Computed values

PBE gives hexagonal Mg₂FeCo₃ [No. 194] an average volume per atom of 13.4 Å³/atom.
r2SCAN+U gives orthorhombic Rb₇V₂F₁₁ [No. 65] an average volume per atom of 19.5 Å³/atom.
r2SCAN gives BaMnPdAs2 [P4/nmm] an average volume per atom of 23.1 Å³/atom.
r2SCAN+rVV10 predicts that rhombohedral Tl₂Ba₂Se₃ [No. 166] has an average volume per atom of 35.1 Å³/atom.
PBE predicts that face-centered cubic iridium has an average volume per atom of 14.5 Å³/atom. When it is measured, the volume is 14.15 Å³/atom (diffraction).
r2SCAN gives monoclinic LiNbB₃H [No. 8] (NSP calculation) an average volume per atom of 9.0 Å³/atom.
r2SCAN gives hexagonal LuTa₂VB₈ [No. 191] an average volume per atom of 9.2 Å³/atom.
r2SCAN gives BaZnOSe [P63mc] an average volume per atom of 23.0 Å³/atom.
r2SCAN+U gives monoclinic Mn₂VO₄ [No. 15] an average volume per atom of 11.2 Å³/atom.
r2SCAN gives orthorhombic CaNp₂B₆ [No. 65] an average volume per atom of 11.9 Å³/atom.
r2SCAN predicts that cubic FeIr₄Al₃ [No. 229] has an average volume per atom of 13.4 Å³/atom.
r2SCAN gives Sc3AlC4 [Immm] an average volume per atom of 11.6 Å³/atom.